| Formula | Space group | Case | experiment | Method | Average volume per atom [Å³ per atom] |
|---|---|---|---|---|---|
| SnO2 | No. 180 | - | SnO2 (P42/mnm): volume 11.97 Å³/atom (diffraction) | rigid-ion Morse (force field) | 24.0 |
| MgSnZn2O4 | No. 111 | +0.8% uniaxial strain along [001] | - | GGA-PBEsol | 13.5 |